DFT results

## Cd2Zn2Se2TeS [P3m1], 2/2 SL
DFT-PBEsol results
mass density: 5.447 g/cc
average nearest-neighbor distance: 2.489 angstrom
unit cell dimension a: 4.157 angstrom
unit cell dimension c: 27.43 angstrom
mean separation ⟨d⟩ between tellurium and its 4 closest neighbors: 2.632 angstrom
mean separation ⟨d⟩ between sulfur and its 4 closest neighbors: 2.483 angstrom

## gallium(III) arsenide (GaAs)
DFT-PBE results
mass density: 5.008 g/cc
average nearest-neighbor distance: 2.497 angstrom
unit cell dimension a: 5.768 angstrom
mean separation ⟨d⟩ between arsenic and its 4 closest neighbors: 2.497 angstrom
lab value: density 5.32 g/cm³ (semi-insulating), a = 5.653 Å (cubic zinc blende, XRD peak at bulk reference position)

## Gd2LaYO6 [P3m1], 2/2 SL
DFT-PBEsol results
mass density: 7.445 g/cc
average nearest-neighbor distance: 2.318 angstrom
unit cell dimension a: 3.743 angstrom
unit cell dimension c: 23.47 angstrom
mean separation ⟨d⟩ between lanthanum and its 7 closest neighbors: 2.465 angstrom
mean separation ⟨d⟩ between yttrium and its 7 closest neighbors: 2.379 angstrom

## SnPb [P4/mmm], 3/3 SL
DFT-PBE results
mass density: 8.995 g/cc
average nearest-neighbor distance: 3.439 angstrom
unit cell dimension a: 3.521 angstrom
unit cell dimension c: 14.56 angstrom
mean separation ⟨d⟩ between lead and its 12 closest neighbors: 3.534 angstrom
mean separation ⟨d⟩ between tin and its 12 closest neighbors: 3.450 angstrom